Computed values

We ran r²SCAN+D4 on zinc blende BeSe (space group F-43m, #216) and found that its direction-averaged optical dielectric constant is 5.583, its static refractive index n(0) averaged over directions is 2.363 and its refractive index difference n_e − n_o is 0.000. As measured, it has an electronic permittivity of 6.1. When ordered K2PdTe0.5Se1.5 (space group Cm, #8) is calculated with r2SCAN (remark: doubtful), the direction-averaged optical dielectric constant is 6.204 and the static refractive index n(0) averaged over directions is 2.491. When Br2CdI2Pb (space group C2/m, #12) is calculated with N12 (remark: doubtful), the direction-averaged optical dielectric constant is 4.752 and the static refractive index n(0) averaged over directions is 2.180. When CaGa2Bi2O7 (space group R32) is calculated with PBEsol+D3(BJ), the direction-averaged optical dielectric constant is 4.019, the static refractive index n(0) averaged over directions is 2.005 and the refractive index difference n_e − n_o is -0.180. We ran EV93 on 15R-SZn and found that its direction-averaged optical dielectric constant is 5.272, its static refractive index n(0) averaged over directions is 2.296 and its refractive index difference n_e − n_o is 0.018. In the lab, SZn (phase not stated) shows a refractive index of 2.3 (approximate). In the lab, SZn (sphalerite, F-43m) shows an electronic permittivity of 5.2. In the lab, SZn (wurtzite, P63mc) shows a size of the birefringence of 0.004 (single crystal, at 1400 nm). We ran PBEsol on AlBeInTe4 (space group I-4, #82) (remark: doubtful) and found that its direction-averaged optical dielectric constant is 9.424 and its static refractive index n(0) averaged over directions is 3.070. We ran PBEsol on RaSe2 (space group C2/c, #15) (on the lattice of RaS2) (remark: doubtful) and found that its direction-averaged optical dielectric constant is 12.99 and its static refractive index n(0) averaged over directions is 3.604. When Mg6SSe5 (space group C2/m, #12) is calculated with r2SCAN, the direction-averaged optical dielectric constant is 5.614 and the static refractive index n(0) averaged over directions is 2.369. When AgGaMgS4Zn (space group I-4, #82) is calculated with r²SCAN+D4, the direction-averaged optical dielectric constant is 5.272, the static refractive index n(0) averaged over directions is 2.296 and the refractive index difference n_e − n_o is -0.033. We ran AK13 on ordered NaMg0.5Hg0.5F3 (space group R3, #146) and found that its direction-averaged optical dielectric constant is 2.017, its static refractive index n(0) averaged over directions is 1.420 and its refractive index difference n_e − n_o is -0.006. We ran r2SCAN on ordered AgCd0.5Zn1.5GaS4 (space group P1, #1) and found that its direction-averaged optical dielectric constant is 5.741 and its static refractive index n(0) averaged over directions is 2.396. When ordered Cs1.5K0.5Pb2O3 (space group R3, #146) is calculated with r2SCAN, the direction-averaged optical dielectric constant is 4.295, the static refractive index n(0) averaged over directions is 2.072 and the refractive index difference n_e − n_o is 0.008. When Ba3O5Si (space group P-43m, #215) is calculated with r2SCAN, the direction-averaged optical dielectric constant is 3.312, the static refractive index n(0) averaged over directions is 1.820 and the refractive index difference n_e − n_o is 0.000. When BaLiNaO4Sn (space group I-4, #82) is calculated with LDA, the direction-averaged optical dielectric constant is 3.655, the static refractive index n(0) averaged over directions is 1.912 and the refractive index difference n_e − n_o is 0.026. When ordered TlHf0.5Zr0.5S2Cl (space group Pm, #6) is calculated with PBEsol (remark: doubtful), the direction-averaged optical dielectric constant is 7.378 and the static refractive index n(0) averaged over directions is 2.716. When ordered InTa0.5Nb0.5O4 (space group P2, #3) is calculated with r2SCAN, the direction-averaged optical dielectric constant is 4.664 and the static refractive index n(0) averaged over directions is 2.159.